Crystal, Space group, Case, experiment, Method, Result
CoNiCu, P3m1, -3% uniaxial strain along [1-100], -, DFT (PBE), lattice constant a 2.458 Å; lattice constant c 6.235 Å; volumetric mass density 9.027 g/cm^3; average nearest-neighbor distance 2.457 Å; shortest Cu nearest-neighbour distance 2.458 Å; longest Cu–neighbour distance in the first coordination sphere 2.576 Å
TaNSe, P21/c, -1.6% uniaxial strain along [010], -, r2SCAN meta-GGA, lattice constant a 5.642 Å; lattice parameter b 5.640 Å; lattice constant c 5.565 Å; volumetric mass density 10.39 g/cm^3; average nearest-neighbor distance 2.260 Å; shortest Se nearest-neighbour distance 2.609 Å
half-Heusler LuAuSn, -, -, "a = 6.563 Å (MgAgAs type, X-ray powder diffraction)", DFT (PBE), lattice constant a 6.647 Å; volumetric mass density 11.10 g/cm^3; average nearest-neighbor distance 2.878 Å; shortest Sn nearest-neighbour distance 2.878 Å; longest Sn–neighbour distance in the first coordination sphere 2.878 Å
ZnO, P42/mnm, -0.5% biaxial strain in the (001) plane, "unstrained ZnO (zincite, P63mc): density 5.6 g/cm³", DFT (PBE), lattice constant a 5.594 Å; lattice constant c 3.303 Å; volumetric mass density 5.228 g/cm^3; average nearest-neighbor distance 1.969 Å; shortest Zn nearest-neighbour distance 1.969 Å; longest Zn–neighbour distance in the first coordination sphere 2.039 Å
SnSi4C3Ge2, P3m1, at 5 GPa, -, DFT (PBEsol), lattice constant a 3.411 Å; lattice constant c 14.54 Å; volumetric mass density 4.674 g/cm^3; average nearest-neighbor distance 1.990 Å; shortest Si nearest-neighbour distance 1.849 Å; longest Si–neighbour distance in the first coordination sphere 2.037 Å
3R-copper aluminum oxide, -, -, "a = 2.86, c = 16.94 Å (3-layer polytype, powder), density 5.104 g/cm³ (rhombohedral, X-ray)", DFT-LDA, lattice constant a 2.825 Å; lattice constant c 16.77 Å; volumetric mass density 5.268 g/cm^3; average nearest-neighbor distance 1.849 Å
tungsten carbide, P63mc, +2% biaxial strain in the (0001) plane, "unstrained WC (hexagonal, P-6m2): density 15630 kg/m³", r2SCAN meta-GGA, lattice constant a 3.223 Å; lattice constant c 11.47 Å; volumetric mass density 12.61 g/cm^3; average nearest-neighbor distance 2.006 Å; shortest C nearest-neighbour distance 1.992 Å; longest C–neighbour distance in the first coordination sphere 2.063 Å
KNiSi2O6, C2/c, -, -, PBE+U, lattice constant a 10.11 Å; lattice parameter b 9.193 Å; lattice constant c 5.342 Å; cell angle beta (conventional cell) 105.0 deg